C4H4N4O2Zn (P21/c): theory against experiment

### Volume
| source | value | notes |
|---|---|---|
| r2SCAN+rVV10 | 9.8 Å³/atom | calculated |
| expt. | 10.32 Å³/atom | 293 K, diffraction |